AgAsCO [P21/m] by r²SCAN+D3(BJ) => calculated smallest valence-to-conduction band gap at the same k-point 1.822 eV
Ba6MgZnO8 [R32] by HSE06 hybrid DFT => calculated smallest valence-to-conduction band gap at the same k-point 3.435 eV
YSc2InN4 [P4mm], (001)-plane biaxial strain: +2.25%, cell clamped out of plane by GW (G0W0@r²SCAN) => calculated smallest valence-to-conduction band gap at the same k-point 1.463 eV
Sc2InAlN4 [Pm] by DFT-LDA => calculated smallest valence-to-conduction band gap at the same k-point 2.061 eV
Ga3In2As4Sb [Cm] by r2SCAN meta-GGA => calculated smallest valence-to-conduction band gap at the same k-point 0.306 eV
MgCdTe2 [R3m], -2% uniaxial strain along [0001] by r²SCAN0 => calculated smallest valence-to-conduction band gap at the same k-point 3.057 eV
ZrS2 [R-3m], -3% isotropic strain within the (0001) plane by r²SCAN0 => calculated smallest valence-to-conduction band gap at the same k-point 3.441 eV
NaAg2Cl3 [Immm] by r2SCAN meta-GGA => calculated smallest valence-to-conduction band gap at the same k-point 2.567 eV
Cd4ZnTe5 [I-4m2] by HSE06 hybrid DFT => calculated smallest valence-to-conduction band gap at the same k-point 1.577 eV [observed: Cd0.8Zn0.2Te (alloy, F-43m): optical gap = 1.57 eV (300 K, transmission cut-on energy, optical transmission)]
Be3MgSeTe3 [R3m] by HSE06 hybrid DFT => calculated smallest valence-to-conduction band gap at the same k-point 2.437 eV
AgGaCl3Br [P1] by DFT-LDA => calculated smallest valence-to-conduction band gap at the same k-point 2.762 eV
MgSbO2F [P21/m], uniaxially strained by +2% along [001], zero transverse strain by HSE06 hybrid DFT => calculated smallest valence-to-conduction band gap at the same k-point 4.815 eV
ZnSiN2 [R3m], -1% biaxial strain in the (10-10) plane by HSE06+D3(BJ) => calculated smallest valence-to-conduction band gap at the same k-point 2.101 eV
KSnH [Ama2], -1% isotropic strain within the (001) plane by DFT (PBEsol) => calculated smallest valence-to-conduction band gap at the same k-point 0.311 eV
Cu2CdSiS2Te2 [C2], +2% uniaxial strain along [001], other dimensions held by DD-r²SCANH => calculated smallest valence-to-conduction band gap at the same k-point 1.624 eV
CsGeSbI6 [P312], external pressure of 1 GPa by PBE0 => calculated smallest valence-to-conduction band gap at the same k-point 3.679 eV
Mg2SiO4 [Fd-3m], +1.5% axial strain in the [111] direction by HSE06 hybrid DFT => calculated smallest valence-to-conduction band gap at the same k-point 6.905 eV [observed: unstrained Mg2SiO4 (forsterite, olivine, Pnma): band gap = 8.8 eV (approximate)]
Rb3MoO3F3 [R3] by DFT-LDA => calculated smallest valence-to-conduction band gap at the same k-point 4.213 eV
Hf3N4 [R-3m] by AM05 => calculated smallest valence-to-conduction band gap at the same k-point 1.488 eV [observed: Hf3N4 (cubic (c-Hf3N4), I-43d): band gap = 1.8 eV]
Cd4MgS4Se [R3m] by r2SCAN meta-GGA => calculated smallest valence-to-conduction band gap at the same k-point 1.357 eV
Li2SrI4 [C2/m] by LC-ωPBE => calculated smallest valence-to-conduction band gap at the same k-point 9.909 eV, G_H 4.97 GPa, Hill-averaged Young's modulus 12.96 GPa, ν_VRH 0.303, longitudinal acoustic velocity (polycrystalline average) 2.180 km/s, transverse acoustic velocity v_T in polycrystalline form 1.159 km/s
Mg2Cd2Hg2TeS5 [C2], +3% axial strain in the [010] direction by HISS => calculated smallest valence-to-conduction band gap at the same k-point 1.955 eV, strain energy 2.134 meV/atom, axial stress under uniaxial loading (tensile positive) 0.926 GPa
CsRbMg2Sb2 [P4mm] by DD-r²SCANH => calculated smallest valence-to-conduction band gap at the same k-point 1.941 eV
CsGeP [P3m1] by GW (G0W0@HSE06) => calculated smallest valence-to-conduction band gap at the same k-point 0.912 eV
BaCu2TiTe3Se [P1] by M08-HX => calculated smallest valence-to-conduction band gap at the same k-point 4.019 eV
Ta2O5 [C2/m], -1% isotropic strain within the (100) plane by HISS+SOC => calculated smallest valence-to-conduction band gap at the same k-point 5.681 eV [observed: unstrained Ta2O5 (Amm2): band gap = 4.0 eV (powder, diffuse reflectance)]
Li2HgSnSeTe3 [Cm], +0.8% axial strain in the [010] direction by GW (G0W0@r²SCAN) => calculated smallest valence-to-conduction band gap at the same k-point 1.476 eV
SrS2 [Immm] by DFT (PBEsol) => calculated smallest valence-to-conduction band gap at the same k-point 1.435 eV
HfZr2Co3Zn3In3 [Imm2], +0.5% isotropic strain within the (001) plane by HSEsol (remark: doubtful: the gap is so narrow that the bands may be crossed or inverted) => calculated smallest valence-to-conduction band gap at the same k-point 0.375 eV
Ga2PbBr6 [R3], (0001)-plane biaxial strain: -4.5%, cell clamped out of plane by mTASK => calculated smallest valence-to-conduction band gap at the same k-point 4.354 eV
MgZn4Se5 [I-4] by DFT-LDA => calculated smallest valence-to-conduction band gap at the same k-point 1.643 eV
SrTiV2O8 [P-3m1], in the unit cell of SrHfV2O8 by DFT (PBEsol) => calculated smallest valence-to-conduction band gap at the same k-point 2.263 eV